hexagonal CeCo3B2 (No. 191) by r²SCAN → G-modulus 125 GPa, Young's modulus of elasticity 311 GPa
tetragonal Mn3Si4O12 (No. 125) by r²SCAN+U+rVV10 → E_f -2.67 eV atom⁻¹
tetragonal AcRh2Zn2 (No. 139) by GGA-PBE → E_f -0.52 eV atom⁻¹
tetragonal V5RuGa2 (No. 115) by GGA-PBEsol → average volume per atom 13.1 A^3/atom
trigonal Rb2CrF6 (No. 164) by r²SCAN+U → E_f -2.98 eV atom⁻¹
rhombohedral rubidium tetrafluoroborate (No. 160) by r²SCAN, harmonic → lowest Γ-point optical phonon frequency (r2SCAN, negative if imaginary) 59 cm-1, highest zone-centre mode frequency from r²SCAN, neglecting LO–TO splitting 1063 cm-1, r2SCAN minimum phonon frequency ω_min over cell-doubling modes (< 0 if imaginary) 8 cm-1, largest-magnitude imaginary frequency in the r2SCAN phonon spectrum (shown as negative, 0 if none) 0 cm-1, phonon cutoff frequency from r2SCAN 1148 cm-1, r²SCAN mean phonon frequency 384 cm-1
K2MgGeS4 (I-42m) by G₀W₀@r²SCAN, before the exciton → computed Eg (G0W0, no excitonic correction) 4.92 eV
hexagonal Zr3CdAl3 (No. 187), no spin by r²SCAN → average volume per atom 19.5 A^3/atom
Cr2TcO6 (P42/mnm) by r²SCAN+rVV10 → magnetic moment per atom 0.78 μB/atom
hexagonal potassium phosphide (No. 194) by r²SCAN → E_f -0.35 eV atom⁻¹
TlGaAlF7 (C2/m) by HSE → computed minimum direct band gap 5.73 eV
cubic NiMnTe (No. 216) by r²SCAN → volumetric mass density 7.45 g/cm³, cohesive energy per atom 3.71 eV atom⁻¹, total density of states (TDOS) at EF 0.03 per eV per atom
hexagonal Ti2HgCBi2 (No. 194) by r²SCAN → G-modulus 18 GPa, Young's modulus of elasticity 47 GPa
cubic lithium nitride (No. 225) by r²SCAN → average volume per atom 7.6 A^3/atom [observed: Li3N (P6/mmm): volume = 11.36 Å³/atom (diffraction)]
hexagonal TaNiP (No. 189) by GGA-PBE → volumetric mass density 11.42 g/cm³, cohesive energy per atom 6.17 eV atom⁻¹, total density of states (TDOS) at EF 0.48 per eV per atom
orthorhombic Cs3Mn2Fe4As6 (No. 71), transition: Néel by PBE linear response → linear-response Curie–Weiss temperature ΘCW -1751 K